DFT results

When Sb2FeGaO6 (space group R3) (-3% isotropic strain within the (0001) plane) is calculated with GGA-PBE, the V/N is 12.6 A^3/atom.
When InGa6AlN8 (space group Pm) (+1% isotropic strain within the (010) plane) is calculated with GGA-PBEsol, the V/N is 11.9 A^3/atom.
We ran GW (G0W0 from PBE) on In2PAs (space group P3m1) and found that its calculated E_gap is 0.61 eV.
We ran GGA-PBEsol on Hf3MoC4 (space group R-3m) and found that its density of states within about 0.2 eV of the Fermi energy is 0.221 states/eV per atom.
We ran PET-MAD-S 1.6 (machine-learned potential) on Sn2GeTe3 (space group P-3m1) (-2% isotropic strain within the (11-20) plane) and found that its V/N is 29.7 A^3/atom.
We ran LDA on NiSiC (space group F-43m) and found that its V/N is 10.2 A^3/atom.
We ran PET-OMat-S (machine-learned potential) on Ru2NiCu (space group R3m) and found that its minimum optical phonon frequency ω_min at the Γ point (imaginary modes negative) is 91.40 1/cm.
When CaNi3Pt4O12 (space group Im-3) is calculated with r²SCAN, the maximum site-projected spin moment is 1.630 μB.
We ran GGA-PBE on LiNbSO (space group Pm) and found that its density of states within about 0.4 eV of the Fermi energy is 0.378 states/eV per atom and its relative energy E_rel (reference: Pmm2 ordering) is 26.26 meV/atom.
We ran GGA-PBEsol on MnFe4Co3 (space group Pm) (uniaxial [001] strain of -1%) and found that its longest Mn–neighbour distance in the first coordination sphere is 2.447 Å and its ⟨ε⊥⟩ is 0.224 %.
When NbMn2Al (space group Fm-3m) is calculated with LDA (VWN), the density of states within about 0.2 eV of the Fermi energy is 0.821 states/eV per atom, the average Fermi velocity is 2.240 10⁵ m/s, the spin polarization near the Fermi level is -88.68 % and the maximum site-projected spin moment is 1.132 μB.
In experiments on Gd3NiGe2 (Pnma), a = 11.473 Å (on the paper's own axes). When Gd3NiGe2 (space group Pnma) is calculated with PBE+U, the lattice parameter a is 11.60 Å, the unit cell dimension b is 4.182 Å and the c-axis lattice parameter is 11.51 Å.
When MoNbCN (space group R3m) is calculated with SevenNet-l3i5 (machine-learned potential) (remark: without LO-TO splitting), the highest-frequency Γ mode without LO–TO splitting is 645 1/cm.
Measurements on FeNi (P4/mmm) find a = 2.533, c = 3.582 Å (diffraction). Measurements on FeNi (tetrataenite, P4/mmm) find a density of 8.28 g/cm³. We ran GGA-PBEsol on tetrataenite (FeNi) and found that its lattice parameter a is 2.467 Å, its c-axis lattice parameter is 3.534 Å, its calculated density is 8.842 g/cm³, its mean nearest-neighbor separation is 2.467 Å, its minimum distance from Fe to its nearest neighbors is 2.467 Å and its longest Fe–neighbour distance in the first coordination sphere is 2.483 Å.
We ran GGA-PBE on Mn3Cu3HgAl5 (space group P4mm) and found that its density of states within about 0.4 eV of the Fermi energy is 0.488 states/eV per atom, its spin polarization near the Fermi level is -23.56 % and its maximum site-projected spin moment is 2.696 μB.
We ran GGA-PBEsol on MgZnO2 (space group P3m1) (+1.5% biaxial strain in the (0001) plane) and found that its relative change in the (0001) interplanar spacing is -1.909 %.
In experiments on Si0.5Ge0.5 (alloy, amorphous), the optical gap is 1.45 eV (film, hydrogenated a-Si,Ge:H, about 50 at.% Ge, glow discharge, Tauc plot). We ran HSEsol on SiGe (space group Pmma) (+2% biaxial strain in the (010) plane) and found that its calculated E_gap is 0.57 eV.
When ZrTiSiGe (space group Pm) (uniaxial [010] strain of -0.8%) is calculated with SevenNet-l3i5 (machine-learned potential), the strain energy is 0.387 meV/atom and the σ (uniaxial, tension positive) is -0.906 GPa.
We ran GGA-PBEsol on rutile MgF2 (space group P42/mnm) (on the lattice of FeF2) and found that its mean nearest-neighbor separation is 2.003 Å and its mean distance between the magnesium site and the 6 closest atoms is 2.059 Å.
We ran HSE06 on a two-dimensional crystal of Sb2Te3 (biaxial in-plane strain ε = -0.5%) and found that its IP is 5.23 eV.
When SnSi7C8 (space group Pm) (+4.5% shear strain between [010] and [100]) is calculated with LDA, the CBM effective mass is 0.34 m0.
When CdMnSSe (space group P3m1) (spins ferromagnetic) is calculated with TPSS, the net spin moment is 1.25 Bohr magnetons per atom.
In experiments on unstrained GeBi2Te4 (R-3m), the highest zone-centre phonon is 152 cm⁻¹ (single crystal, 300 K, Raman scattering). When GeBi2Te4 (space group R-3m) (-3% isotropic strain within the (0001) plane) is calculated with GFN1-xTB (tight binding) (remark: without LO-TO splitting), the highest-frequency Γ mode without LO–TO splitting is 193 1/cm.
When Ge2Sb2S5 (space group Cm) is calculated with LDA, the heat of formation is -0.43 eV atom⁻¹.
When cubic perovskite BiGaO3 is calculated with GGA-PBE, the V/N is 11.9 A^3/atom.
When Sn3GeO8 (space group Cmmm) (uniaxial [010] strain of +2%) is calculated with rigid-ion Morse (force field), the strain energy is 5.678 meV/atom and the σ (uniaxial, tension positive) is 7.870 GPa.
When IrCo2RuSi4 (space group Pm) is calculated with MACE-MPA-0 (machine-learned potential) (remark: without LO-TO splitting), the highest-frequency Γ mode without LO–TO splitting is 397 1/cm.
When HgZnTe2 (space group P-4m2) (uniaxial [001] strain of -4.5%) is calculated with GGA-PBEsol (remark: without LO-TO splitting), the highest-frequency Γ mode without LO–TO splitting is 178 1/cm.
When Cd2ZnSeTe2 (space group Imm2) is calculated with Stillinger-Weber (force field), the V/N is 29.9 A^3/atom.
We ran PBE0@PBE on Na5InSe2S2 (space group P2_1) and found that its calculated lowest direct bandgap is 3.368 eV.
We ran GGA-PBEsol on cubic perovskite CsCdF3 (space group Pm-3m) (-1% isotropic strain within the (001) plane) and found that its V/N is 17.6 A^3/atom.
We ran LAK on TiNiSi4 (space group F222) and found that its density of states within about 0.2 eV of the Fermi energy is 0.539 states/eV per atom.